Simulation summary

GaSbSe2Te (#156) by vdW-DF3-opt2 -> volume 26.1 Å³/atom
BNH5Cl (#36) by SevenNet-l3i5+D3(BJ) (machine-learned potential) -> volume 9.5 Å³/atom; vs measured: volume 10.29 Å³/atom (150 K, diffraction)
Sr2MgSe3 (strontium magnesium selenide) (#71) by DFT-HSE06 -> volume 27.4 Å³/atom
gray As, +1% uniaxial strain along [1-100] by HSE06+D3(BJ) -> volume 20.2 Å³/atom; vs measured: unstrained As (R-3m): volume 21.33 Å³/atom (78 K, diffraction)
intermetallic Ti8CdCu3 (#12), +1.2% uniaxial strain along [001] by DFT-PBEsol -> volume 15.6 Å³/atom
intermetallic Cu2Al (#15) by DFT-PBEsol -> volume 12.4 Å³/atom
La2TiN2Se2 (#139) by PET-OMAD-S (machine-learned potential) -> volume 18.5 Å³/atom
UCoSb (uranium cobalt antimonide) (#216) by DFT (LDA) (remark: doubtful: the cell isn't fully relaxed) -> volume 19.5 Å³/atom
BaSrNb2O6 (barium strontium niobium oxide) (#225) by DFT-r2SCAN -> volume 13.5 Å³/atom
SbOCl (#129) by DFT-PBEsol -> volume 17.6 Å³/atom; vs measured: SbOCl (P21/c): volume 22.66 Å³/atom (diffraction)
Mg4Zn3O7 (magnesium zinc oxide) (#166), at 2 GPa by DFT-r2SCAN -> volume 9.4 Å³/atom
TiFe5 (F-43m) by SevenNet-l3i5 (machine-learned potential) -> volume 12.3 Å³/atom
intermetallic MnCu2Zn (#123) by DFT-PBEsol -> volume 12.1 Å³/atom
intermetallic UHg2 (#191) by DFT-r2SCAN -> volume 23.2 Å³/atom; vs measured: volume 23.00 Å³/atom (diffraction)
Ti2NbWC3 (titanium niobium tungsten carbide) (#8) by DFT-PBEsol -> volume 11.4 Å³/atom
Ag6TaNbS8 (silver tantalum niobium sulfide) (#115) by DFT-HSE06 -> volume 28.8 Å³/atom